Computed values

trigonal Si3Ge2Sn (space group P3m1, No. 156), +3.6% isotropic strain within the (0001) plane | DFT (PBEsol) | cell length a: 4.177 Å | c-axis lattice parameter: 9.744 Å | mass per unit volume: 3.928 g/cm^3 | nearest-neighbor distance averaged over all atoms: 2.453 Å | minimum first-shell coordination distance d_min of Si: 2.406 Å | maximum distance from Si to its first-shell neighbors: 2.604 Å
wurtzite gallium mononitride (space group P63mc, No. 186), +1.5% isotropic strain within the (0001) plane | GFN1-xTB (tight binding) (remark: without LO-TO splitting) | top zone-centre optical mode: 456 cm^-1 [expt.: unstrained GaN (P63mc): highest zone-centre phonon 692 cm⁻¹ (300 K, inelastic x-ray scattering)]
LiSbF6 (space group R-3) | PBE0@PBE | calculated Eg (direct): 8.346 eV
trigonal GaB2N2P (space group P3m1, No. 156) | DFT (PBEsol) | hole effective mass mh* harmonically averaged over directions: 0.371 m₀ | Voigt–Reuss–Hill shear modulus: 123.9 GPa | Young's modulus E in the Hill approximation: 310.3 GPa | C11: 348.5 GPa | C12: 163.7 GPa
rhombohedral In3Al2P2As3 (space group R3m, No. 160), in the In3Ga2P2As3 lattice | DFT (PBEsol) | CBM effective mass: 0.06 m₀
tetragonal CoNi3CuAl5 (space group P4mm, No. 99) | DFT (r2SCAN) | total magnetic moment per atom: 0.08 Bohr magnetons per atom
orthorhombic AgTlSe (space group Pnma, No. 62), in the AgTlTe lattice | DFT (r2SCAN) | bulk modulus K: 24 GPa
cubic Na2YAuCl6 (space group Fm-3m, No. 225), under 4 GPa | DFT (PBE) | hole effective mass mh* harmonically averaged over directions: 0.687 m₀
BaSrZr2O6 (space group Amm2) | DFT-LDA | CBM effective mass: 0.51 m₀
orthorhombic CePtSi2 (space group Cmcm, No. 63), -0.5% isotropic strain within the (100) plane | DFT (PBE) | cell length a: 4.292 Å | lattice parameter b: 16.64 Å | c-axis lattice parameter: 4.224 Å | mass per unit volume: 8.615 g/cm^3 | nearest-neighbor distance averaged over all atoms: 2.594 Å | minimum first-shell coordination distance d_min of Si: 2.403 Å [expt.: CePtSi2 (Cmcm): a = 4.288, b = 16.718, c = 4.238 Å (diffraction, on the paper's own axes)]
BeLa3PS4 (space group P-43m), +2.4% biaxial strain in the (111) plane | DFT (PBEsol) | calculated Eg (direct): 1.506 eV
monoclinic GaScB2N4 (space group Cm, No. 8) | DFT (PBEsol) | CBM effective mass: 0.80 m₀
cubic PbGa (space group Pm-3m, No. 221) | SCAN (remark: doubtful) | energy relative to the I-4m2 phase: -24.74 meV/atom
AuHO2, two-dimensional crystal, uniaxial Δa/a0 = +1.5%, with a the shortest lattice vector | DFT (PBE) | strain energy Es: 2.039 meV/atom | 2D uniaxial stress σ (positive in tension): 1.256 N/m
Cd3SiS (space group P3m1), on the lattice of Ca3SiS | DFT (r2SCAN) | nearest-neighbor distance averaged over all atoms: 2.645 Å | average distance from the Cd site to its 10 nearest neighbors: 3.431 Å
gamma-Nb4N3 (space group I4/mmm), +3% biaxial strain in the (001) plane | DFT (PBEsol) | mean atomic volume: 12.1 Å³ per atom
monoclinic Cd3Se3O10 (space group P21, No. 4), -4.5% isotropic strain within the (010) plane | DFT (PBEsol) | average in-plane normal stress (+ tensile, − compressive): -4.659 GPa
rutile GeO2 (space group P42/mnm), -1% biaxial strain in the (001) plane | DFT (PBE) | softest optical mode frequency at q = 0 (negative if unstable): 148.9 cm^-1
monoclinic CdSnGe2O7 (space group C2, No. 5), -1.6% isotropic strain within the (001) plane | MACE-MPA-0+D3(BJ) (machine-learned potential) | mean atomic volume: 12.9 Å³ per atom
Al2TeSe (space group R3m) | DFT-LDA | C13: 11.99 GPa | C33: 35.19 GPa | C44: 9.97 GPa | Voigt-Reuss-Hill Poisson ratio ν_VRH: 0.252
bcc palladium | MEAM (force field) | mean atomic volume: 14.1 Å³ per atom [expt.: Pd (Fm-3m): volume 14.71 Å³/atom (diffraction)]
orthorhombic TiWSi4 (space group Amm2, No. 38), -3.6% isotropic strain within the (001) plane | DFT (r2SCAN) | mean atomic volume: 13.7 Å³ per atom
orthorhombic HfZr3O8 (space group Amm2, No. 38), -1% isotropic strain within the (001) plane | DFT (PBE) | maximum distance from Zr to its first-shell neighbors: 2.067 Å | lattice strain Δd/d0 of the (001) planes: 0.458 %
rock-salt lithium fluoride, uniaxial strain ∥ [001]: +1.6%, transverse dimensions constant | PET-OMat-S (machine-learned potential) | strain energy Es: 0.626 meV/atom | applied uniaxial stress (σ > 0 for tension): 1.491 GPa